DFT results

As measured, SrPbO3 (Pnma) has a formation enthalpy of -949.4 kJ/mol (powder, 298.15 K, isoperibol solution calorimetry in 6M HCl). Calculations on SrPbO3 (space group Imma) with AM05 yield a ΔEf of -1.70 eV/atom.

With r²SCAN, we obtain for ZrTi2C (space group P63/mmc, #194) (remark: doubtful: it includes the strain energy of another functional's geometry) a ΔEf of -0.53 eV/atom.

Calculations on LaYSi (space group I4/mmm) with GGA-PBEsol yield a ΔEf of -0.56 eV/atom.

With r²SCAN, we obtain for HfTiGeSi3 (space group C2, #5) a ΔEf of -0.44 eV/atom.

With PBE+D3(BJ), we obtain for an isolated sheet of BiSbBr6 (space group R3, #146) (1-layer-thick film) a ΔEf of -0.84 eV/atom.

With r²SCAN, we obtain for SnGeO4 (space group Pc, #7) a ΔEf of -1.59 eV/atom.

When Ga2O3 (C2/m) is measured, the formation enthalpy is -1080 kJ/mol (298 K). With PBEsol+D3, we obtain for α-gallium(III) oxide (space group R-3c, #167) (remark: doubtful: it includes the strain energy of another functional's geometry) a ΔEf of -1.99 eV/atom.

Calculations on ZrSnS4 (space group P2/m, #10) with rev-vdW-DF2 yield a ΔEf of -1.04 eV/atom.

Calculations on In4Al3GaSb8 (space group I-4m2, #119) with GGA-PBEsol yield a ΔEf of -0.08 eV/atom.

With DFT-LDA, we obtain for an isolated sheet of NbOI2 (niobium oxide diiodide) (space group C2, #5) (1-layer-thick film) (remark: doubtful) a ΔEf of -1.76 eV/atom.

With SevenNet-l3i5+D3(BJ) (machine-learned potential), we obtain for Hf2N2O (space group I4/mmm, #139) a ΔEf of -2.27 eV/atom.

Calculations on LaScNb2O8 (space group I-4, #82) with SevenNet-l3i5+D3(BJ) (machine-learned potential) yield a ΔEf of -3.03 eV/atom.

Calculations on InGaBiI (space group P63mc, #186) with MACE-MPA-0 (machine-learned potential) yield a ΔEf of -0.12 eV/atom.

With rev-vdW-DF2, we obtain for Mn2InB2 (space group Cmmm, #65) (remark: doubtful: it includes the strain energy of another functional's geometry) a ΔEf of -0.18 eV/atom.

With GGA-PBEsol, we obtain for Al3PSbAs (space group Cm) (remark: doubtful: it includes the strain energy of another functional's geometry) a ΔEf of -0.33 eV/atom.

When Cu2S (chalcocite, P21/c) is measured, the formation enthalpy is -79.5 kJ/mol, or -0.275 eV/atom (298.15 K). Calculations on tetragonal cuprous sulfide with r²SCAN yield a ΔEf of -0.21 eV/atom.